Ir3GaC (Pm-3m)
functional: DFT-r2SCAN
enthalpy of formation: 0.35 eV atom⁻¹

TaMo3S8 (Imm2)
functional: rev-vdW-DF2
enthalpy of formation: -1.07 eV atom⁻¹

O4SiSn (Cmmm, #65)
functional: DFT-PBEsol
frequency of the lowest Γ-point optical mode (negative values denote imaginary frequencies): 135.0 1/cm
mean clamped-ion dielectric constant: 4.078
mean long-wavelength refractive index: 2.019

MgCdHg4Se2Te4 (C2)
functional: DFT-r2SCAN
enthalpy of formation: -0.38 eV atom⁻¹

Au2Ba2BiLuTe6 (C2/m, #12)
functional: MVS
harmonic average of the effective mass of holes over crystal directions: 0.476 m_e

MnCoPd2Ni8 (P-1), +2.4% biaxial strain in the (001) plane, other dimensions held
functional: DFT-r2SCAN
remark: doubtful: the cells may be in different spin or electronic states, so their differences needn't come from the stated change
mean density of states in a window of roughly ±0.4 eV centred on EF: 0.880 states/eV per atom
DOS spin polarization near EF: -65.98 %

GeRu3Si2Ti3 (P-62m, #189)
functional: DFT-PBEsol
cell volume per atom: 14.3 Å³ per atom

In2Ga3P5 (Imm2)
functional: DFT-HSE06
calculated direct band gap: 1.918 eV
harmonic average of the effective mass of holes over crystal directions: 0.252 m_e
experiment: Ga0.6In0.4P (alloy, F-43m): optical gap 1.85 eV (continuous film 3-3.5 nm thick on GaP(111), made by In ion implantation and annealing, optical absorption edge extrapolation)

Hg3Zn5S5Se3 (P3m1), -0.5% biaxial strain in the (0001) plane
functional: MACE-MPA-0 (machine-learned potential)
cell volume per atom: 23.7 Å³ per atom

monoclinic As2Te3, -2.4% (100) biaxial strain
functional: r2SCAN+D3(BJ)
calculated electronic band gap: 0.41 eV
experiment: unstrained As2Te3 (monoclinic, C2/m): band gap 1.0 eV (0 K)

CoGaMnRu (R3m, #160)
functional: SevenNet-l3i5 (machine-learned potential)
Debye temperature from elastic constants: 377.4 K

Al2HfO6Sr (R32, #155)
functional: GW (G0W0@PBEsol)
calculated electronic band gap: 5.49 eV

C14H10Al2Cl4O4 (P-1, #2)
functional: rVV10
enthalpy of formation: -0.69 eV atom⁻¹

icosahedral boron arsenide (AsB6), applied [0001]–[11-20] shear of +2.25%
functional: DFT-PBEsol
static k value: 8.2

LaPtSi2 (Cmcm)
functional: DFT-HSE06
calculated electronic band gap: 0.00 eV

Al5Cu4Mn (P4/mmm, #123), -2.25% (100) biaxial strain
functional: DFT-PBEsol
cell volume per atom: 12.6 Å³ per atom

CGe2MoWY2 (Cm, #8), [001] axis strained uniaxially by +1.5%
functional: DFT-r2SCAN
remark: doubtful: the average over energy may be far from the value at the Fermi level itself, and can even change the other way
mean density of states in a window of roughly ±0.2 eV centred on EF: 0.253 states/eV per atom

Li3SSbSe3 (R3m, #160)
functional: DFT-HSE06
enthalpy of formation: -0.85 eV atom⁻¹

CdLi2S2Se2Si (Cc, #9), -1.5% (001) biaxial strain
functional: DFT-PBEsol
cell volume per atom: 21.3 Å³ per atom

cubic perovskite TlNiF3 (Pm-3m)
functional: DFT-HSE06
electron band mass: 0.76 m_e

HfS6VZr (R3, #146), lattice parameters set to HfZrVSe6 values
functional: HSE06+D3(BJ)
magnetization M: 0.11 μB/atom

RhSn (Pnma, #62), -2.4% (100) biaxial strain
functional: PBEsol+DMFT
largest local d moment surviving at long times in the paramagnet: 0.041 μ_B
maximum equal-time d-shell moment: 1.129 μ_B
quasiparticle mass renormalization: 1.067

AlFeTa3V7 (P3m1, #156)
functional: AM05
calculated electronic band gap: 0.00 eV

In3Sn (P63/mmc)
functional: DFT-r2SCAN
remark: doubtful
mean density of states in a window of roughly ±0.2 eV centred on EF: 0.463 states/eV per atom

Mg7Se5Te2 (R3m)
functional: DFT-HSE06
calculated direct band gap: 2.446 eV

BiCa2S5Sc (Cmc21, #36), 6 GPa
functional: DFT-PBEsol
remark: doubtful
electron band mass: 0.71 m_e

As3Ga4Sb (P-4m2, #115), lattice parameters set to In4As3Sb values
functional: DFT-r2SCAN
elastic modulus C44: 30.58 GPa
VRH Poisson's ratio: 0.000
isotropic aggregate VP: 3.628 km/s
aggregate shear-wave velocity VS: 2.565 km/s
Debye temperature from elastic constants: 266.1 K

BaFeSb2O6 (R3)
functional: DFT-PBEsol
mass density: 5.587 g/cm3
mean nearest-neighbour distance: 2.034 angstrom
lattice constant a: 5.487 angstrom
lattice constant c: 18.21 angstrom
average distance from the Ba site to its 6 nearest neighbors: 2.816 angstrom

wurtzite HgTe (P63mc)
functional: PET-OMat-S (machine-learned potential)
elastic modulus C44: 11.38 GPa
VRH Poisson's ratio: 0.317
isotropic aggregate VP: 2.590 km/s
aggregate shear-wave velocity VS: 1.342 km/s
Debye temperature from elastic constants: 134.2 K
experiment: HgTe (F-43m): Poisson's ratio 0.344 (isotropic average of measured elastic constants), longitudinal speed of sound 2.76 km/s (298 K); HgTe (sphalerite, F-43m): Debye temperature 142 K (0 K)

Au2BrCl3Cs3I (I-4m2, #119)
functional: B1WC
calculated direct band gap: 2.188 eV

hcp Ta
functional: AM05
mean density of states in a window of roughly ±0.2 eV centred on EF: 1.280 states/eV per atom
mean magnitude of the group velocity on the Fermi surface: 4.874 10⁵ m/s

Ac2Br2SeTe (P-3m1, #164)
functional: DFT-r2SCAN
cell volume per atom: 32.0 Å³ per atom